{"compound": "Au₅Ag₃", "space_group": "I4/mmm, no. 139", "method": "SevenNet-l3i5 (machine-learned potential)", "cell volume per atom [Å^3/atom]": 18.1}
{"compound": "Pb2ZrTiO6", "space_group": "Pmm2", "system": "+0.5% biaxial strain in the (001) plane", "method": "PBE", "cell volume per atom [Å^3/atom]": 14.4}
{"compound": "ordered Cs₀.₅Na₀.₅Cl", "space_group": "Cmcm, no. 63", "method": "revPBE+D3(BJ)", "cell volume per atom [Å^3/atom]": 32.1}
{"compound": "CsBrF₆", "space_group": "R3̄, no. 148", "system": "-0.75% uniaxial strain along [0001]", "method": "PET-OMat-S (machine-learned potential)", "cell volume per atom [Å^3/atom]": 19.5, "observed": "unstrained CsBrF6 (R-3): volume = 17.48 Å³/atom (diffraction)"}
{"compound": "Pd", "space_group": "Fm-3m", "system": "+0.5% uniaxial strain along [111]", "method": "MEAM (force field)", "cell volume per atom [Å^3/atom]": 14.7, "observed": "unstrained Pd (Fm-3m): volume = 14.71 Å³/atom (diffraction)"}
{"compound": "MgSnO3", "space_group": "R3m", "system": "-1% biaxial strain in the (0001) plane", "method": "optB88-vdW", "cell volume per atom [Å^3/atom]": 13.7}
{"compound": "AuPt", "space_group": "Pm3̄m, no. 221", "method": "PET-OMAD-S (machine-learned potential)", "cell volume per atom [Å^3/atom]": 16.0}
{"compound": "NbHfO₄", "space_group": "Pmmn, no. 59", "method": "PW91", "cell volume per atom [Å^3/atom]": 11.0}
{"compound": "NbMo", "space_group": "P4/mmm, no. 123", "method": "PET-OMat-S (machine-learned potential)", "cell volume per atom [Å^3/atom]": 17.3}
{"compound": "4H-SiC", "system": "-1.2% biaxial strain in the (0001) plane", "method": "WC", "cell volume per atom [Å^3/atom]": 10.2, "observed": "unstrained SiC (24-layer polytype, R3m): volume = 10.37 Å³/atom (diffraction)"}
{"compound": "FeSb₂", "space_group": "Pa3̄, no. 205", "method": "PET-OMat-S (machine-learned potential)", "cell volume per atom [Å^3/atom]": 22.1, "observed": "FeSb2 (Pnnm): volume = 20.94 Å³/atom (diffraction)"}
{"compound": "ordered MgS₀.₅Se₀.₅", "space_group": "P3m1, no. 156", "method": "PET-MAD-S 1.6 (machine-learned potential)", "cell volume per atom [Å^3/atom]": 24.5}
{"compound": "ordered Ge₀.₂₅Si₀.₇₅O₂", "space_group": "P2/m, no. 10", "system": "+3% uniaxial strain along [100]", "method": "rigid-ion Morse (force field)", "cell volume per atom [Å^3/atom]": 8.7}
{"compound": "ZrSi₃C₂Ge₂", "space_group": "P3m1, no. 156", "method": "PBEsol", "cell volume per atom [Å^3/atom]": 14.8}
{"compound": "AgCo", "space_group": "P4mm, no. 99", "method": "PBEsol", "cell volume per atom [Å^3/atom]": 13.6}
{"compound": "BiIn2SbTe6", "space_group": "R3m", "system": "-2% biaxial strain in the (001) plane", "method": "SevenNet-0+D3(BJ) (machine-learned potential)", "cell volume per atom [Å^3/atom]": 30.8}